Task: estimate the BLYP result for rock-salt KBr (Fm-3m).
Answer: atomic volume 40 Å³/atom
As measured, it has a volume of 35.69 Å³/atom (diffraction).

Task: estimate the GGA-PBE result for Li₃Co₄O₄F₃ (I4/mmm) (-2% biaxial strain in the (001) plane).
Answer: atomic volume 9 Å³/atom